First-principles data

formula  space group  experiment  theory  remark  result
cubic Ti$_{2}$NbSn (110) surface  Fm$\bar{3}$m, No. 225  -  DFT-PBEsol  -  surface formation energy 1.90 J/m²
rhombohedral La$_{2}$CoGaO$_{6}$  R$\bar{3}$, No. 148  -  r2SCAN+rVV10  -  V/N 11.2 A^3/atom
Al6C3N2  R-3m  -  BSE on r2SCAN  -  N K-edge linear dichroism 1.97 Mb; energy of the first N K-edge peak below the conduction band minimum (BSE) -1.7 eV
orthorhombic Sc$_{3}$As$_{2}$S (103) surface  Immm, No. 71  -  r2SCAN+rVV10  -  surface formation energy 0.86 J/m²
orthorhombic SmGaSb$_{2}$  C222$_{1}$, No. 20  volume = 25.77 Å³/atom (295 K, diffraction)  DFT-r2SCAN  -  V/N 26.3 A^3/atom
cubic YbF$_{2}$  -  -  DFT-r2SCAN  -  thermal-conductivity-weighted median phonon mean free path at 300 K from r2SCAN BTE calculations 11.8 nm; 4-phonon to total scattering rate ratio for heat-carrying modes (phonon BTE, r2SCAN, 300 K) 8.1 %
tetragonal MgRhIn$_{4}$  I4/mcm, No. 140  -  r2SCAN with the coupling to phonons  -  linear specific heat coefficient γ$_{el}$ (r2SCAN, incl. any SOC correction) 9.27 mJ/(mol K²)
inverse spinel Zn$_{2}$SnO$_{4}$  Imma, No. 74  -  DFT-HSE06  -  E$_{f}$ -1.58 eV per atom
lithium niobite (LiNbO$_{2}$)  -  -  DFT-r2SCAN  -  κ$_{lat}$ along the a axis at 300 K from the phonon Boltzmann equation in r2SCAN 27.82 W m⁻¹ K⁻¹; lattice thermal conductivity along the b axis at 300 K (BTE, r2SCAN) 27.82 W m⁻¹ K⁻¹; phonon thermal conductivity along the c axis at 300 K from r2SCAN Boltzmann transport calculations 5.34 W m⁻¹ K⁻¹; thermal-conductivity-weighted median phonon mean free path at 300 K from r2SCAN BTE calculations 21.5 nm; average lattice thermal conductivity κ$_{L}$ at 300 K without isotope scattering (Boltzmann transport equation, r2SCAN) 20.63 W m⁻¹ K⁻¹; 4-phonon to total scattering rate ratio for heat-carrying modes (phonon BTE, r2SCAN, 300 K) 15.0 %
MgHgCd2S4  I-42m  -  Boltzmann equation in r2SCAN+rVV10  -  r2SCAN BTE coherent share of κ$_{lat}$ at 300 K 5.02 %; ratio of κ$_{L}$ in the most conductive direction to that in the least conductive at 300 K (Boltzmann transport, r²SCAN) 1.34; minimum principal component of κ$_{ph}$(300 K) from the BTE at the r²SCAN level 1.68 W m⁻¹ K⁻¹; average relative linewidth ⟨Γ/ω⟩ at 300 K from the r2SCAN phonon Boltzmann equation 1.93 %; mean κ$_{lat}$ at T = 300 K obtained by solving the phonon Boltzmann equation with r2SCAN force constants 2.06 W m⁻¹ K⁻¹
orthorhombic ErIrGe$_{2}$ (103) surface  Immm, No. 71  -  DFT-r2SCAN  -  work function φ 4.07 eV
Zn4MnSe4S  Imm2  -  DFT-HSE06  without scattering by spins  HSE06 lattice thermal conductivity in the a direction at 300 K from the phonon BTE 13.76 W m⁻¹ K⁻¹; BTE-calculated LTC along the b axis at 300 K using HSE06 10.50 W m⁻¹ K⁻¹; κ$_{L}$ along c at 300 K (HSE06, phonon BTE) 12.52 W m⁻¹ K⁻¹; average isotopically pure lattice thermal conductivity at 300 K (BTE, HSE06) 12.65 W m⁻¹ K⁻¹; κ$_{ph}$ at 300 K along the most thermally conductive direction, from the BTE at the HSE06 level 13.76 W m⁻¹ K⁻¹